| Compound | Space group | Case | Method | Remark | Cell volume per atom [Å3/atom] | lab value |
|---|---|---|---|---|---|---|
| monoclinic Mn₃FeSn₂F₁₂ | C2, monoclinic | - | hybrid DFT (HSE06) | - | 15.3 | - |
| rhombohedral PdCo₂Ni₂Si₁₀ | R3m, rhombohedral | at 3 GPa | DFT (PBEsol) | - | 13.1 | - |
| monoclinic PbSnSb₂O₈ | C2/m, monoclinic | - | MACE-MPA-0 (machine-learned potential) | - | 14.6 | - |
| orthorhombic BeCu₂GeS₄ | Aem2, orthorhombic | - | SevenNet-0 (machine-learned potential) | - | 17.6 | - |
| triclinic SrCaTeO₅ | P1, triclinic | - | PET-OMat-S (machine-learned potential) | - | 16.3 | - |
| tetragonal Au₅PbGe | P4/mmm, tetragonal | - | HSEsol | - | 19.2 | - |
| orthorhombic SiS | Cmc2₁, orthorhombic | +2.25% uniaxial strain along [100] | rVV10 | - | 22.5 | - |
| tetragonal Ag₂Li₂TiS₄ | I-42m, tetragonal | - | hybrid DFT (HSE06) | - | 21.3 | - |
| tetragonal BaSrCa₄P₂As₂ | I4mm, tetragonal | - | PBEsol+D3(BJ) | - | 32.6 | - |
| cubic La₃Cu₄Sn₄ | I-43m, cubic | - | DFT (r2SCAN) | - | 23.4 | - |
| InS | P63/mmc | at 8 GPa | PET-OMAD-S+D3(BJ) (machine-learned potential) | - | 21.5 | InS (Pnnm) at ambient pressure: volume 23.29 Å³/atom (diffraction) |
| anatase TiO2 | I41/amd | - | MS1 | - | 11.6 | volume 12.01 Å³/atom (diffraction) |
| triclinic CH₆N₃O₄Re | P-1, triclinic | - | rVV10 | - | 10.2 | volume 10.30 Å³/atom (100 K, diffraction) |
| monoclinic HfZr₅C₆ | C2/m, monoclinic | +0.75% biaxial strain in the (100) plane | PET-OMAD-S (machine-learned potential) | - | 12.8 | - |
| orthorhombic Na₃PuO₄ | Fmmm, orthorhombic | +3.6% biaxial strain in the (001) plane | PBE0 | - | 13.9 | unstrained Na3PuO4 (Fmmm): volume 13.32 Å³/atom (298 K, diffraction) |
| tetragonal NbAg₈ | I4/mmm, tetragonal | - | DFT (PBEsol) | - | 16.8 | - |
| Nb | - | - | MACE-MPA-0 (machine-learned potential) | - | 18.2 | volume 18.07 Å³/atom (diffraction) |
| tetragonal Pb₄CdS₃Se₂ | I4/mmm, tetragonal | +2.4% uniaxial strain along [001] | DFT (r2SCAN) | - | 27.5 | - |
| trigonal Mo₄S₃SeTe₄ | P3m1, trigonal | - | r2SCAN+rVV10 | - | 21.9 | - |
| orthorhombic TiRuNi₃Al₃ | Amm2, orthorhombic | +1.6% uniaxial strain along [100] | DFT (PBEsol) | - | 12.6 | - |
| monoclinic Sc₈Pt₄Cu₂ZnCd | P2/m, monoclinic | -2.4% biaxial strain in the (001) plane | DFT (r2SCAN) | - | 17.6 | - |
| tetragonal Hf₂MnRh | P4/mmm, tetragonal | - | DFT-LDA | - | 15.5 | - |
| orthorhombic TaWNiAl₅ | Pmm2, orthorhombic | - | MACE-MPA-0 (machine-learned potential) | - | 14.6 | - |
| orthorhombic FeCo₂Rh | Pnma, orthorhombic | - | hybrid DFT (HSE06) | doubtful: it relaxed to a cell whose proportions differ from the given one's by over 8% | 12.9 | - |
| Mg8Pt4Pd2ZnIn | P2/m | - | BEEF-vdW | - | 17.1 | - |
| gamma-GaSe | R3m, rhombohedral | - | r2SCAN+D3(BJ) | - | 24.5 | GaSe (P63/mmc): volume 24.13 Å³/atom (diffraction) |
| rhombohedral Na₄CdAs₂ | R-3m, rhombohedral | -1.2% biaxial strain in the (0001) plane | SevenNet-0 (machine-learned potential) | - | 28.7 | - |
| orthorhombic PtCo₂PdNi₄ | Pmmm, orthorhombic | +1% uniaxial strain along [100] | PET-OMat-S (machine-learned potential) | - | 12.1 | - |
| SrLiSeF | P4/nmm | - | hybrid DFT (HSE06) | - | 19.1 | - |
| monoclinic Cd₂SnS₃ | C2/m, monoclinic | Immm order | MACE-MPA-0 (machine-learned potential) | - | 22.3 | - |
| BaPdC2O6 | R-3m | - | DFT (r2SCAN) | - | 12.9 | - |
| trigonal BeHg₂SSe₂ | P3m1, trigonal | - | DFT (PBEsol) | - | 19.2 | - |